{"formula": "IrGe", "sg": "P63/mmc", "xc": "PET-OMAD-S (machine-learned potential)", "elastic Debye temperature [K]": 268.0, "experiment": "IrGe (Pnma): Debye temperature = 160 K (polycrystal, calorimetric, T^3 term of normal-state low-temperature heat capacity)"}
{"formula": "beta-InSe", "case": "2 GPa", "xc": "r2SCAN+D3(BJ)", "remark": "without LO-TO splitting", "highest zone-center phonon frequency [cm⁻¹]": 238, "experiment": "InSe (P63/mmc) at ambient pressure: highest zone-centre phonon = 227 cm⁻¹ (micro-Raman at room temperature)"}